Computed values

In experiments on PbWO4 (I41/a), the density is 8.24 g/cm³ and a = 5.463, c = 12.055 Å (stolzite).
Task: estimate the r²SCAN result for stolzite (PbWO₄).
Answer: density 8.341 g/cm³, mean distance to the nearest neighbour 1.933 Å, lattice constant a 5.490 Å, lattice constant c 12.02 Å and mean distance from the Pb site to its 8 nearest neighbours 2.628 Å

When K2PdO2 (Immm) is measured, the density is 4.436 g/cm³ (X-ray density, X-ray diffraction) and a = 8.523, b = 6.089, c = 3.119 Å (X-ray diffraction, on the paper's own axes).
Q: What does GGA-PBEsol give for K₂PdO₂ (Immm, orthorhombic)?
A: The density is 4.261 g/cm³, the mean distance to the nearest neighbour is 2.259 Å, the lattice constant a is 3.154 Å, the lattice constant b is 5.263 Å, the lattice constant c is 10.17 Å and the mean distance from the K site to its 2 nearest neighbours is 2.571 Å.

Task: estimate the GGA-PBEsol result for Ba2SiGeF12 (C2/m).
Answer: density 4.656 g/cm³, mean distance to the nearest neighbour 1.892 Å, lattice constant a 6.293 Å, lattice constant b 7.284 Å, lattice constant c 9.631 Å and β of the conventional cell 102.9 °

Q: What does GGA-PBEsol give for W3Ti2 (C2/m)?
A: The density is 13.75 g/cm³, the mean distance to the nearest neighbour is 2.688 Å, the lattice constant a is 13.02 Å, the lattice constant b is 4.427 Å, the lattice constant c is 2.743 Å and the β of the conventional cell is 98.71 °.

As measured, FePt (tetraferroplatinum, P4/mmm) has a density of 15.07 g/cm³.
Task: estimate the GGA-PBEsol result for FePt (Pm3̄m, cubic) (remark: not the ground state).
Answer: density 15.13 g/cm³, mean distance to the nearest neighbour 2.615 Å, lattice constant a 3.020 Å and mean distance from the Fe site to its 8 nearest neighbours 2.615 Å

Q: What does GGA-PBEsol give for WNb2Mo3Co7 (R3m)?
A: The density is 10.85 g/cm³, the mean distance to the nearest neighbour is 2.466 Å, the lattice constant a is 4.730 Å, the lattice constant c is 25.35 Å and the mean distance from the W site to its 16 nearest neighbours is 2.765 Å.

Q: What does GGA-PBEsol give for RbBiO₃ (Pm3̄m, cubic)?
A: The density is 7.326 g/cm³, the mean distance to the nearest neighbour is 2.310 Å, the lattice constant a is 4.266 Å and the mean distance from the Rb site to its 12 nearest neighbours is 3.016 Å.

Task: estimate the GGA-PBEsol result for NbW (Cmmm, orthorhombic).
Answer: density 13.98 g/cm³, mean distance to the nearest neighbour 2.769 Å, lattice constant a 3.204 Å, lattice constant b 4.516 Å, lattice constant c 4.542 Å and mean distance from the Nb site to its 8 nearest neighbours 2.774 Å

In experiments on BaI2 (orthorhombic, Pnma), the density is 5.15 g/cm³ (298 K).
Task: estimate the PBE+D3(BJ) result for BaI₂ (P3̄m1, trigonal).
Answer: density 4.318 g/cm³, mean distance to the nearest neighbour 3.439 Å, lattice constant a 5.102 Å, lattice constant c 6.673 Å and shortest distance from Ba to another atom 3.439 Å

When ZrSiO4 (zircon, I41/amd) is measured, the density is 4.6 g/cm³ (298 K).
Q: What does GGA-PBE give for ZrSiO₄ (P312, trigonal)?
A: The density is 2.138 g/cm³, the mean distance to the nearest neighbour is 1.716 Å, the lattice constant a is 5.877 Å, the lattice constant c is 9.519 Å and the mean distance from the Zr site to its 4 nearest neighbours is 1.950 Å.

As measured, CoCr2O4 (Fd-3m) has a density of 5.14 g/cm³ (298 K) and a = 8.319 Å (spinel).
Q: What does GGA-PBEsol give for spinel CoCr₂O₄?
A: The density is 5.403 g/cm³, the mean distance to the nearest neighbour is 1.948 Å, the lattice constant a is 8.232 Å and the mean distance from the Co site to its 4 nearest neighbours is 1.939 Å.

Measurements on BaC2 (I4/mmm) find a density of 3.9 g/cm³ (X-ray density).
Q: What does GGA-PBE give for BaC₂ (R3̄m, rhombohedral)?
A: The density is 4.567 g/cm³, the mean distance to the nearest neighbour is 1.870 Å, the lattice constant a is 5.226 Å, the lattice constant c is 7.442 Å and the shortest distance from Ba to another atom is 3.078 Å.